Simulation summary

Task: estimate the HISS result for the (100) surface of TlSe-type InGaTe2 (space group I4/mcm) (8.3 Å film).
Answer: calculated smallest direct gap 1.096 eV

Task: estimate the DFT-HSE06 result for monoclinic ordered Cd₀.₂₅Zn₀.₇₅Se₀.₅Te₀.₅(010) (space group Cm) (10.5 Å film).
Answer: calculated smallest direct gap 2.407 eV

Q: What does HSE06@PBE give for a sheet of monoclinic ordered Sb₂Se₁.₅Te₁.₅ (space group Cm) (2 layers)?
A: The calculated smallest direct gap is 0.633 eV.

Q: What does DFT-r2SCAN give for rhombohedral TlO₃Cl (space group R3m)?
A: The calculated smallest direct gap is 4.926 eV.

Q: What does r²SCAN+D3(BJ) give for monoclinic ordered W₀.₄Mo₀.₆S₀.₈Se₁.₂ (space group Cm)?
A: The calculated smallest direct gap is 1.575 eV.

Experimentally, MgZn2O3 (alloy, P63mc) has a band gap of 3.99 eV (film, optical transmission).
Task: estimate the DFT-HSE06 result for the (11-20) surface of MgZn2O3 (space group P-3m1) (6.0 Å film).
Answer: calculated smallest direct gap 2.231 eV

Task: estimate the r²SCAN-L result for trigonal Al₂BPAs₂ (space group P3m1).
Answer: calculated smallest direct gap 0.434 eV

Task: estimate the EV93 result for the (100) facet of tetragonal cadmium tin selenide (Cd₄SnSe₅) (space group I4/mmm) (4.0 Å film).
Answer: calculated smallest direct gap 1.449 eV